DFT results

crystal & space group & functional & result & experimental value \\
\hline
BaCa2Cu2Ga2 & #166 & PBEsol & mean atomic volume 25.7 Å^3/atom & - \\
Pt2NiAl3 & #72 & SevenNet-l3i5 (machine-learned potential) & mean atomic volume 17.1 Å^3/atom & - \\
orthorhombic perovskite cadmium metatitanate & #62 & GW (G0W0@HSE06) & calculated bandgap energy 3.83 eV & band gap = 2.8 eV (powder, diffuse reflectance) \\
IrPtAg3Al5 & P4mm & r2SCAN+rVV10 & density of electronic states g(E) within roughly 0.2 eV on either side of the Fermi level 0.275 states/eV per atom & - \\
Co4Pd4Pt5 & I4/m & PBEsol & mean atomic volume 13.6 Å^3/atom & - \\
FePtPdCu & #216 & EAM (force field) & minimum optical phonon frequency ω_min at the Γ point (imaginary modes negative) 140.1 cm-1 & - \\
Sr3LaSe4 & #65 & r2SCAN & formation energy per atom -2.31 eV/atom & - \\
Nb3Al4 & #71 & r2SCAN & density of electronic states g(E) within roughly 0.2 eV on either side of the Fermi level 0.492 states/eV per atom & - \\